Computed values

Task: estimate the DFT-LDA result for Sc3Al2N5 (C2/m) (+3% biaxial strain in the (100) plane).
Answer: calculated lowest direct band-gap energy E_dir 1.340 eV

Task: estimate the HSE06 hybrid DFT result for tetragonal Hf1 K1 La1 O4 (P4/nmm) (in the KLaTiO4 lattice).
Answer: calculated lowest direct band-gap energy E_dir 4.910 eV

Task: estimate the HSE06 hybrid DFT result for rhombohedral I4 Pb1 Sn1 (R-3m).
Answer: calculated lowest direct band-gap energy E_dir 2.583 eV

Q: What does GGA-PBE give for monoclinic Cd3 Mg2 S1 Te4 (Cm) (-1.6% [010] uniaxial strain)?
A: The calculated lowest direct band-gap energy E_dir is 1.049 eV.

Q: What does HSE06@PBE give for monoclinic Al1 Ga3 N4 (Pm) (+1% isotropic strain within the (001) plane)?
A: The calculated lowest direct band-gap energy E_dir is 3.566 eV.
In experiments on Al1 Ga3 N4 (alloy, P63mc), the band gap is 3.95 eV (film, 106 nm, 300 K, spectroscopic ellipsometry).

Task: estimate the rSCAN result for tetragonal Al2 Bi1 La1 O6 (P4/mmm).
Answer: calculated lowest direct band-gap energy E_dir 3.882 eV

Task: estimate the PBE0@PBE result for PbGeO2 (Cm) (at 4 GPa).
Answer: calculated lowest direct band-gap energy E_dir 2.663 eV

Task: estimate the HSE06@PBE result for orthorhombic Ge1 Li2 O3 (Cmc21).
Answer: calculated lowest direct band-gap energy E_dir 5.417 eV
In the lab, it shows an optical gap of 6.0 eV.

Q: What does HSE06@PBE give for monoclinic Al2 In1 N3 (Cm)?
A: The calculated lowest direct band-gap energy E_dir is 2.913 eV.

Q: What does GGA-PBE give for tetragonal O3 Pb1 Sn1 (I4/m) (-2% isotropic strain within the (001) plane)?
A: The calculated lowest direct band-gap energy E_dir is 1.692 eV.
When unstrained O3 Pb1 Sn1 (Fd-3m) is measured, the band gap is 2.8 eV (powder, UV-vis diffuse reflectance).

Task: estimate the HSE06 hybrid DFT result for Mo4SSe5Te2 (Pm) (-2.25% uniaxial strain along [010]).
Answer: calculated lowest direct band-gap energy E_dir 1.462 eV

Q: What does mBJ give for rhombohedral Li16 N8 O1 Ta2 (R-3)?
A: The calculated lowest direct band-gap energy E_dir is 4.730 eV.

Task: estimate the HSE06@PBE result for tetragonal Ga1 In2 P3 (I-4m2).
Answer: calculated lowest direct band-gap energy E_dir 1.575 eV

Task: estimate the GGA-PBE result for LiBS2 (I-42d).
Answer: calculated lowest direct band-gap energy E_dir 2.513 eV

Task: estimate the revPBE result for Si7Ge (P-43m).
Answer: calculated lowest direct band-gap energy E_dir 0.471 eV

Task: estimate the HSE06@PBE result for triclinic Ba4 Hf3 S12 Zr1 (P-1) (-3% [001] uniaxial strain).
Answer: calculated lowest direct band-gap energy E_dir 2.150 eV

Q: What does GW (G0W0 from PBEsol) give for Mo2SeTe3 (P3m1) (+1.6% uniaxial strain along [0001])?
A: The calculated lowest direct band-gap energy E_dir is 1.143 eV.

Q: What does GLLB-SC give for SiO2 (C2) (+3.6% shear strain between [100] and [010])?
A: The calculated lowest direct band-gap energy E_dir is 10.29 eV.
When unstrained SiO2 (P42/mnm) is measured, the optical gap is 8.75 eV (single crystal, 290 K, optical absorption threshold).

Q: What does GW (G0W0 from PBE) give for matlockite-type BaFCl (P4/nmm)?
A: The calculated lowest direct band-gap energy E_dir is 8.042 eV.

Task: estimate the DFT-LDA result for orthorhombic perovskite BaTiO3.
Answer: calculated lowest direct band-gap energy E_dir 2.220 eV
As measured, BaTiO3 (P4mm) has a smallest direct gap of 3.05 eV (298 K, optical absorption).

Q: What does HSE06@PBE give for trigonal Al1 Ge2 Sb1 Se5 (P3m1) (+1.6% isotropic strain within the (0001) plane)?
A: The calculated lowest direct band-gap energy E_dir is 0.764 eV.

Q: What does PBE0@PBE give for orthorhombic Ca2 O4 Pb1 (Pbam)?
A: The calculated lowest direct band-gap energy E_dir is 3.727 eV.

Task: estimate the GW (G0W0 from PBE) result for zinc-blende ZnSe (F-43m).
Answer: calculated lowest direct band-gap energy E_dir 2.136 eV
When ZnSe (F-43m) is measured, the band gap is 2.7 eV (p-type).

Q: What does WC give for cubic LaAlO3 (+3% [110] uniaxial strain, lateral dimensions fixed)?
A: The calculated lowest direct band-gap energy E_dir is 3.261 eV.
Experiment gives unstrained LaAlO3 (R-3c) a band gap of 5.6 eV (single crystal, optical measurement).

Q: What does r²SCAN+rVV10 give for trigonal Hf1 O6 Sn1 Zr1 (P3m1) (under 15 GPa)?
A: The calculated lowest direct band-gap energy E_dir is 3.750 eV.

Q: What does PBE+D3 give for trigonal Al4 S1 Se3 (P3m1)?
A: The calculated lowest direct band-gap energy E_dir is 2.116 eV.

Q: What does HSE06@PBE give for Zn2Ga3AlO8 (R-3m) (-0.75% biaxial strain in the (0001) plane)?
A: The calculated lowest direct band-gap energy E_dir is 4.832 eV.

Q: What does SCAN give for WSSe (P-6m2) (-3% biaxial strain in the (0001) plane)?
A: The calculated lowest direct band-gap energy E_dir is 1.450 eV.
In experiments on WSSe (alloy, P63/mmc), the optical gap is 1.77 eV (1 layer, micro-photoluminescence peak).

Q: What does HSE06@PBE give for rhombohedral Al2 Ga1 In1 O6 (R3) (+3% [1-100] uniaxial strain)?
A: The calculated lowest direct band-gap energy E_dir is 4.578 eV.

Task: estimate the HSE06 hybrid DFT result for orthorhombic Mg1 Se1 Te1 Zn1 (Pmm2).
Answer: calculated lowest direct band-gap energy E_dir 2.227 eV

Task: estimate the GGA-PBE result for rhombohedral Cd1 Mg1 S6 Zn4 (R3m).
Answer: calculated lowest direct band-gap energy E_dir 1.828 eV

Task: estimate the GGA-PBE result for tetragonal Li6 S8 Sn1 W1 (P-42m) (remark: doubtful: the gap is so narrow that the bands may be crossed or inverted).
Answer: calculated lowest direct band-gap energy E_dir 0.270 eV